Benchmark for quadruple perovskite CaCu3Ti4O12

### Bulk modulus
| source | value | notes |
|---|---|---|
| expt. | 212 GPa | powder, energy-dispersive X-ray diffraction to 46 GPa at room temperature |
| DFT-HSE06 | 232 GPa | calculated |
| DFT-r2SCAN | 228 GPa | calculated |
| r2SCAN+U | 227 GPa | calculated |
| DFT-PBEsol | 223 GPa | calculated |

### Static dielectric constant
| source | value | notes |
|---|---|---|
| expt. | 110 | ceramic, bulk grain response, low temperature, approximate, about 90% dense, impedance spectroscopy |
| expt. | 100 | perovskite-derived cubic, single crystal, 5 K, far-infrared reflectivity fit |
| expt. | 120 | cubic A-site-ordered perovskite, optical conductivity |
| expt. | 85 | single crystal, broadband dielectric spectroscopy |
| r2SCAN and HSE06 | 138 | calculated |

### Young's modulus
| source | value | notes |
|---|---|---|
| expt. | 256 GPa | powder, instrumented indentation |
| DFT-HSE06 | 327 GPa | calculated |
| r2SCAN+U | 314 GPa | calculated |
| DFT-r2SCAN | 312 GPa | calculated |
| DFT-PBEsol | 291 GPa | calculated |